triclinic AlPS$_3$Se (P1, no. 1), substitutional Co impurity at the Al site, 1 in 6; PBE0; calculated E$_{gap}$ (HOMO-LUMO): 1.769 eV; total magnetization of the cell: 4 μB; maximum atom-resolved spin moment: 2.675 μB
monoclinic Si$_2$C (Cm, no. 8), substitutional N impurity at the C site (site 3 of 4), 12.5% N; DFT (r2SCAN); a: 14.56 Å; unit cell dimension b: 3.330 Å; cell parameter along the c axis: 7.216 Å; mean separation between the doped site and its nearest neighbour (NN): 1.580 Å; ΔV/V (per-atom volumes): -0.400 %
orthorhombic Sc$_3$CP (1 1 0) surface (Cmcm, no. 63), 6.6 Å film; optPBE-vdW; calculated E$_g$: 0.00 eV
GaAl6P6As (R3m), neutral P vacancy (site 2 of 6), 42-atom cell, from the pure elements; PET-OMat-S (machine-learned potential); energy of formation: 3.31 eV
ZnBi2MnO6 (R3), Hg substituting for Zn, 1 in 4; DFT-PBEsol; substitutional energy: 3.10 eV
Sc2Ni2Zn (Immm), (010) surface, 5.1 Å film; DFT (r2SCAN); average nearest-neighbor distance: 2.378 Å; slab thickness between the outermost nuclei: 4.483 Å; minimum atomic pair distance r$_{min}$: 2.204 Å
tetragonal Pd$_3$Au$_{12}$In (P4/mmm, no. 123), substitutional Ni impurity at the Pd site (site 1 of 2), 1 in 6; MACE-MPA-0 (machine-learned potential); substitutional energy: 0.75 eV
orthorhombic In$_3$Ga$_2$As$_3$Sb$_2$ (1 0 0) surface (Imm2, no. 44), 8.6 Å film; DFT (LDA); electron affinity: 4.17 eV
triclinic Mg$_3$MnSn$_2$Br$_{18}$ (P$\bar{1}$, no. 2); mBEEF; magnetic moment per atom: 0.12 Bohr magnetons per atom
Sc2NiAl4Ge2 (I4/mmm); PET-OMat-S (machine-learned potential); mean atomic volume: 17.2 A^3/atom
rhombohedral Ta$_3$Nb$_3$Co$_7$ (R3m, no. 160); r2SCAN+SOC; mean density of states in a window of roughly ±0.4 eV centred on E$_F$: 1.138 states/eV per atom
MnNi6Sb (P-6m2); DFT-PBEsol (remark: not the ground state); bulk modulus B$_0$: 195 GPa
Rh2In2Sn (P-3m1), (10-10) surface, 3.8 Å film; r2SCAN+SOC (remark: doubtful: it includes the strain energy of another functional's geometry); surface energy γ: 1.40 J/m^2
trigonal NiCu$_3$Al$_6$ (11$\bar{2}$0) surface (P3m1, no. 156), 4.1 Å film; DFT (r2SCAN); average nearest-neighbor distance: 2.441 Å; slab thickness between the outermost nuclei: 2.207 Å; minimum atomic pair distance r$_{min}$: 2.399 Å
tetragonal Li$_3$NbO$_4$ (1 0 0) surface (I4/mmm, no. 139), 8.2 Å film; hybrid DFT (HSE06); VBM depth below vacuum: 7.17 eV
Cd2Zn2Hg2S3Se3 (Cm); DFT (r2SCAN); heat of formation: -0.61 eV atom⁻¹
tetragonal Al$_2$BP$_2$As (1 0 0) surface (I$\bar{4}$m2, no. 119), 3.6 Å film; HSEsol; VBM depth below vacuum: 5.69 eV
orthorhombic Nb$_{12}$Al$_3$Sn (Pmmm, no. 47), neutral Al vacancy (site 1 of 2), 32-atom cell, from the pure elements; PET-OMat-S (machine-learned potential); energy of formation: 3.62 eV
orthorhombic BaAg$_2$Te$_2$ (0 1 0) surface (Pnma, no. 62), 9.2 Å film; HISS; electron affinity: 2.77 eV
tetragonal SrCa$_4$Mg (1 0 1) surface (P4/mmm, no. 123), 11.6 Å film; HSE12s (remark: doubtful: it includes the strain energy of another functional's geometry); surface energy γ: 0.54 J/m^2
Ba3SiO (Pnma); DFT (r2SCAN); calculated largest eigenvalue gap in the neighborhood of the Fermi level: 0.502 eV; calculated E$_{gap}$ (HOMO-LUMO): 0.502 eV; vs experiment: band gap 0.62 eV (orthorhombic inverse perovskite, ceramic, 300 K, diffuse reflectance)
orthorhombic LiSrBi (Pnma, no. 62), neutral Bi vacancy, 24-atom cell, from the pure elements; AM05; energy of formation: 3.71 eV
monoclinic WAl$_4$ (Cm, no. 8), substitutional Sn impurity at the W site (11-fold site), 1 in 6; N12; mean density of states in a window of roughly ±0.4 eV centred on E$_F$: 0.287 states/eV per atom
tetragonal Y$_4$Hf$_3$ (I4/mmm, no. 139); DFT-PBEsol; calculated E$_g$: 0.00 eV